Calculations on a neutral titanium-site vacancy (VTi) in orthorhombic BaTiO3 (biaxially strained by +2.4% in the (001) plane, cell of 30 atoms) with RPBE yield a total spin moment m_s of the cell of 4 μ_B and a largest single-site spin moment (m_max) of 0.389 μ_B.
With PBEsol, we obtain for Ba substituting for Ca in CaHF (F-43m) (1 in 8) a length of lattice vector a of 5.509 Å, an average of the 8 shortest interatomic distances from the doping site of 2.550 Å and a ΔV/V (per-atom volumes) of 6.302 %.
Calculations on a neutral Te vacancy in ZnTe (F-43m) (32-atom cell, Te-rich) with PBEsol yield a defect formation enthalpy ΔH_f of 3.2 eV.
Calculations on the Fe4Ni (001) surface (#139) (21.3 Å thick) with PBEsol yield a WF of 4.0 eV.
Calculations on the CoNi (10-10) surface (#166) (3.5 Å thick) with AM05 yield a computed bandgap energy of 0.0 eV.
With r²SCAN, we obtain for a (11-20)-oriented film of AsP (ca. 9 Å thick) an ionization energy of 5.1 eV.
With r²SCAN+rVV10, we obtain for Al substituting for Cd in Cd2Sn2AsP3 (C2) (1 in 8) (remark: doubtful: it includes the strain energy of another functional's geometry) a substitution energy of -0.1 eV.
With PBEsol, we obtain for TaNbW2Mo2 (#38) a length of lattice vector a of 3.178 Å, a lattice constant b of 4.519 Å, a lattice constant c of 13.46 Å, a volumetric mass density of 14.32 g/cc, a mean NN distance of 2.716 Å and a minimum nearest-neighbour distance of 2.694 Å.
Calculations on a neutral magnesium-site vacancy (VMg) in MgZnO2 (#166) (-1.6% equibiaxial strain in (0001) ∥ cubic {111}, supercell size: 28 atoms, pure elemental reservoirs) with PBE yield a defect formation enthalpy ΔH_f of 6.9 eV.
As measured, SnSe (Pnma) has a work function of 3.9 eV. With PBE, we obtain for the (110) surface of rock-salt SnSe (Fm-3m) (18.9 Å film) a WF of 4.1 eV.
With PW91, we obtain for 1T-CrTe2 (P-3m1) a computed bandgap energy of 0.0 eV.
With PBE, we obtain for a neutral germanium-site vacancy (VGe) (next to 2 C and 2 Ge) in Ge3C (#115) (periodic cell with 32 atoms) a N(E) within ~0.4 eV of E_F of 0.245 states/eV per atom.
Calculations on the ZnSiN2 (11-20) surface (#156) (6.1 Å thick) with PBE yield a conduction band minimum below the vacuum level of 4.1 eV.
In experiments on Ga (Cmce), the volume is 19.47 Å³/atom (diffraction). Calculations on Ga-I with PET-MAD-S 1.6 (machine-learned potential) yield a mean atomic volume of 19 Å^3/atom.
Calculations on the Cd2ZnSSe2 (010) surface (#8) (4.2 Å thick) with PET-OMAD-S (machine-learned potential) yield a surface energy of 0.3 J/m².
Calculations on WMoP2As2 (#1) with PBEsol yield a length of lattice vector a of 3.194 Å, a lattice constant b of 5.128 Å, a lattice constant c of 5.933 Å, a volumetric mass density of 8.722 g/cc, a mean NN distance of 2.354 Å and a mean W–neighbor distance (7 nearest neighbors) of 2.530 Å.
With WC, we obtain for titanium-site hafnium (HfTi) (6-fold site) in Ti3Nb3Al2C4 (#164) (Hf doping level: 16.7%) a N(E) within ~0.4 eV of E_F of 0.318 states/eV per atom.
With PBEsol, we obtain for Ga2AlPAs2 (Imm2) a length of lattice vector a of 3.958 Å, a lattice constant b of 11.87 Å and a lattice constant c of 5.590 Å.
Calculations on Cd2SSe (#156) with r²SCAN yield a length of lattice vector a of 4.253 Å and a lattice constant c of 20.80 Å.
Calculations on a neutral manganese-site vacancy (VMn) in Ba2MnO3 (#15) (periodic cell with 24 atoms) with r²SCAN+rVV10 (remark: not the ground state) yield a total spin moment m_s of the cell of 13 μ_B and a largest single-site spin moment (m_max) of 3.647 μ_B.
With r²SCAN, we obtain for GaAl3SbAs3 (Pm) a mean atomic volume of 24 Å^3/atom.
Calculations on C15 Au2Bi with optB86b-vdW (remark: doubtful) yield a N(E) within ~0.4 eV of E_F of 0.230 states/eV per atom.
Calculations on the (110) surface of Pb5S4Se (I4/mmm) (11.8 Å film) with LDA yield a mean NN distance of 2.767 Å, a slab thickness between the outermost nuclei of 9.023 Å and a minimum nearest-neighbour distance of 2.731 Å.
With PBE, we obtain for a (001) film of PdAl (about 7 Å thick, with Ge for the outermost Al) a N(E) within ~0.2 eV of E_F of 0.333 states/eV per atom.